Calculated properties

calcium cobalt ruthenium boride (CaCoRu₂B₂) (Cmmm, orthorhombic) was studied in GGA-PBE, where its magnetization M equals 0.00 μB/atom. lithium manganese arsenide (LiMnAs) (P4/nmm, tetragonal) was studied in HSE, where its highest magnetic moment on any atom equals 4.30 Bohr magnetons and its magnetic polarization J equals 0.00 T. Experiment gives it an ordered moment of 3.72 μB (for Mn, at 1.6 K, by neutron diffraction, on a powder).